Calculated properties

formula & symmetry & system & method & remark & result & measured \\
\hline
ZnMnKAs$_{2}$ & I-4m2 & - & r2SCAN meta-GGA & - & mass per unit volume 4.41 g cm⁻³; crystal binding energy relative to isolated atoms 2.80 eV atom⁻¹; total DOS at the Fermi energy 0.25 per eV per atom & - \\
SrCdO2 & R-3m & - & GW (G0W0 from r2SCAN) & - & theoretical bandgap energy 3.41 eV & - \\
GeAsH & P3m1 & - & r2SCAN+rVV10 & - & mass per unit volume 4.07 g cm⁻³; crystal binding energy relative to isolated atoms 3.09 eV atom⁻¹ & - \\
CdZn4S5 & I-4 & - & GGA-PBE & - & average volume per atom 21.2 Å³/atom & - \\
V2O2F & C2/c & - & r2SCAN meta-GGA & - & average volume per atom 10.6 Å³/atom & - \\
VMgO$_{3}$ & Cmcm & - & r2SCAN meta-GGA & - & mass per unit volume 4.07 g cm⁻³; decomposition energy ΔE$_{d}$ (compound minus competing phases) 100 meV/atom; crystal binding energy relative to isolated atoms 5.70 eV atom⁻¹ & - \\
AlRhTh & Pnma & - & r2SCAN meta-GGA & - & ΔH$_{f}$ -0.92 eV atom⁻¹ & - \\
KCu2VO4 & I-42m & no spin & r2SCAN meta-GGA & - & ΔH$_{f}$ -1.68 eV atom⁻¹ & - \\
Cs2AlH3 & P-3m1 & - & HSEsol & - & theoretical minimum direct energy gap 0.93 eV; mass per unit volume 3.16 g cm⁻³; decomposition energy ΔE$_{d}$ (compound minus competing phases) 43 meV/atom & - \\
MnMo$_{2}$B$_{3}$ & Cmcm & - & r2SCAN meta-GGA & - & mass per unit volume 7.86 g cm⁻³; decomposition energy ΔE$_{d}$ (compound minus competing phases) 25 meV/atom; crystal binding energy relative to isolated atoms 5.99 eV atom⁻¹; total DOS at the Fermi energy 0.37 per eV per atom & - \\
CaNaC$_{8}$ & Cmmm & - & r2SCAN+rVV10 & - & total magnetic moment per atom 0.00 μB per atom & - \\
LaPtGe & R32 & - & r2SCAN meta-GGA & - & average volume per atom 22.4 Å³/atom & - \\
FeBaNaF$_{5}$ & I4/mmm & - & r2SCAN meta-GGA & - & average volume per atom 14.2 Å³/atom & - \\
Al$_{6}$Ga$_{3}$V & P6$_{3}$/m & no spin & r2SCAN meta-GGA & - & average volume per atom 17.2 Å³/atom & - \\
Mn2TiO6 & Pm & - & r2SCAN+rVV10 & the magnetic order is undecided & maximum local magnetic moment 2.50 μB; J$_{s}$ 0.39 T; energy by which FM order is favored over the best competing order -33 meV per magnetic atom & - \\
NiCdK$_{2}$F$_{6}$ & Fm-3m & - & r2SCAN meta-GGA & - & B$_{0}$ 77 GPa & - \\
Pt$_{3}$Tl$_{2}$Se$_{4}$ & Immm & - & r2SCAN+rVV10 & - & total magnetic moment per atom 0.00 μB per atom & - \\
ordered GeSe$_{0.5}$S$_{0.5}$ & P2$_{1}$/m & - & HSE06 hybrid DFT & - & theoretical bandgap energy 1.54 eV & GeSe0.5S0.5 (alloy, Pnma): band gap 1.28 eV (optical absorption) \\
alpha-aluminium oxide & - & - & an optimally tuned hybrid & - & theoretical bandgap energy 9.85 eV & band gap 9.0 eV \\
FeSr$_{9}$O$_{10}$ & Pmmm & - & r2SCAN+U & - & maximum local magnetic moment 3.27 μB; J$_{s}$ 0.00 T; energy by which FM order is favored over the best competing order -91 meV per magnetic atom & - \\
KEuTi2O6 & Cm & - & r2SCAN meta-GGA & - & average volume per atom 11.8 Å³/atom & - \\
Mo$_{11}$K$_{5}$O$_{31}$ & P1 & - & r2SCAN+U & the magnetic order is undecided & maximum local magnetic moment 0.97 μB; J$_{s}$ 0.04 T; abs(P(E$_{F}$)) 26 %; energy by which FM order is favored over the best competing order -50 meV per magnetic atom & - \\
Ta$_{2}$BaNaO$_{6}$ & P4/mmm & - & r2SCAN meta-GGA & - & mass per unit volume 7.88 g cm⁻³; decomposition energy ΔE$_{d}$ (compound minus competing phases) 15 meV/atom; crystal binding energy relative to isolated atoms 6.63 eV atom⁻¹; total DOS at the Fermi energy 0.18 per eV per atom & - \\
CoRbO$_{2}$ & I-42d & - & r2SCAN+U & - & mass per unit volume 4.56 g cm⁻³ & CoRbO2 (orthorhombic, Pbca): density 4.46 g/cm³ (powder, directly measured, not X-ray density) \\
C3N & R-3m & - & r2SCAN+rVV10 & - & theoretical bandgap energy 0.00 eV & - \\
V$_{4}$B$_{3}$C$_{2}$ & Cmcm & - & GGA-PBE & - & B$_{0}$ 285 GPa & - \\
ZnCdSiTe$_{4}$ & I-4 & - & r2SCAN meta-GGA & - & ΔH$_{f}$ -0.34 eV atom⁻¹ & - \\
Tc$_{2}$LaKO$_{6}$ & Pmma & - & r2SCAN meta-GGA & - & mass per unit volume 6.28 g cm⁻³; decomposition energy ΔE$_{d}$ (compound minus competing phases) -79 meV/atom; crystal binding energy relative to isolated atoms 5.76 eV atom⁻¹ & - \\
GaFe$_{3}$Se$_{6}$ & P6$_{3}$ & - & r2SCAN meta-GGA & - & ΔH$_{f}$ -0.34 eV atom⁻¹ & - \\
lithium fluorosilicate & P321 & - & r2SCAN meta-GGA & - & mass per unit volume 2.99 g cm⁻³; decomposition energy ΔE$_{d}$ (compound minus competing phases) -78 meV/atom; crystal binding energy relative to isolated atoms 4.84 eV atom⁻¹ & density 2.8 g/cm³ (hexagonal) \\
CoMgGe & P4/nmm & - & r2SCAN+rVV10 & - & Co d-band centre (occupied states only) -1.94 eV & - \\
Re6Co6Be & R-3m & - & r2SCAN meta-GGA & - & occupied Co d-state mismatch relative to palladium 0.50 eV & - \\